Simulation summary

1. cubic ordered Sn$_{0.5}$Ge$_{0.5}$ [F$\bar{4}$3m]: DFT (r2SCAN) formation energy from the elements 0.03 eV atom⁻¹
2. rhombohedral Rb1 Sb1 Te2 [R3m]: vdW-DF2 (remark: without LO-TO splitting) top zone-centre optical mode 136 cm⁻¹
3. monoclinic C$_{34}$H$_{28}$N$_4$ [C2/m], under 3 GPa: rVV10 cell volume per atom 8.3 A^3/atom [expt.: C34H28N4 (C2/m) at ambient pressure: volume = 10.25 Å³/atom (296 K, diffraction)]
4. UNCl [P4/nmm], +3% uniaxial strain along [001]: LDA+U total magnetic moment per atom 0.67 Bohr magnetons per atom
5. orthorhombic Co5 Pt1 Ti1 W1 [Pmm2]: DFT (r2SCAN) cell volume per atom 11.9 A^3/atom
6. Fe3CoPtNi7 [Pmmm], -0.5% biaxial strain in the (001) plane: HSE12s calculated energy band gap 0.00 eV
7. zincblende Si$_{0.5}$Sn$_{0.5}$: rMS-RPBEl cell volume per atom 27.7 A^3/atom
8. tetragonal Cr1 Ru5 Si4 [P4/mmm]: DFT-PBEsol (remark: not the ground state) total magnetic moment per atom 0.19 Bohr magnetons per atom
9. monoclinic Ag1 Cu2 Sn5 [Cm]: r²SCAN+SOC mean density of states in a window of roughly ±0.2 eV centred on E$_F$ 0.377 states/eV per atom
10. orthorhombic Cd3 Ni6 Ta1 V2 [Cmmm]: r²SCAN+rVV10 cell volume per atom 13.4 A^3/atom
11. trigonal Bi1 I6 Mg1 Tl1 [P312]: DFT (r2SCAN) formation energy from the elements -0.95 eV atom⁻¹
12. CrSn2 [Fddd]: SG4 cell volume per atom 18.5 A^3/atom [expt.: volume = 19.60 Å³/atom (diffraction)]
13. monoclinic O7 Sb2 Zn2 [C2/m]: DFT (r2SCAN) average electron effective mass 0.29 m_0
14. tetragonal Ge1 Hf1 O4 [I4$_1$/a]: DFT-PBEsol cell volume per atom 10.2 A^3/atom [expt.: volume = 10.34 Å³/atom (diffraction)]
15. trigonal Nb5 Ti4 [P$\bar{3}$m1]: DFT (r2SCAN) calculated density 6.916 g cm⁻³, nearest-neighbor distance averaged over all atoms 2.782 Å, cell length a 4.629 Å, cell parameter along the c axis 8.488 Å, ⟨d⟩ from the Ti site to its 8 NNs 2.845 Å
16. C20H28I2O4 [P21/c]: r²SCAN+D3(BJ) B$_0$ 9 GPa
17. rhombohedral K1 Nb1 O6 Sc2 [R3]: LAK median energy of optical transitions 8.202 eV
18. monoclinic Nb10 Ta1 [C2/m], biaxial ε$_∥$ = +1.5%, (001) plane: DFT (r2SCAN) cell length a 17.07 Å, unit-cell parameter b 3.345 Å, cell parameter along the c axis 7.188 Å, calculated density 9.248 g cm⁻³, nearest-neighbor distance averaged over all atoms 2.818 Å, min. Nb–1NN distance 2.809 Å
19. ZrPd2CoSi4 [Pm]: DFT (r2SCAN) calculated energy band gap 0.00 eV
20. GeH3Cl [Cmc21], at 1 GPa: DD-RSH-CAM calculated energy band gap 7.79 eV
21. cubic N [Pa$\bar{3}$]: HSE12 calculated energy band gap 10.03 eV [expt.: N2 (Pa-3): optical gap = 8.5 eV (film, 6 K, VUV absorption)]
22. LiSmAu2P2 [P-3m1]: PET-OMat-S (machine-learned potential) polycrystalline shear modulus in the Voigt-Reuss-Hill approximation 20.37 GPa, aggregate Young's modulus Y (VRH) 55.27 GPa, elastic constant C$_{11}$ 172.9 GPa, elastic constant C$_{12}$ 69.21 GPa, elastic constant C$_{13}$ 27.57 GPa, elastic constant C$_{33}$ 66.85 GPa
23. In5BP6 [C2/m]: DFT-PBEsol cell volume per atom 19.2 A^3/atom
24. W3MoO12 [Pmmm], -0.8% biaxial strain in the (010) plane: HSE06@PBE calculated energy band gap 1.95 eV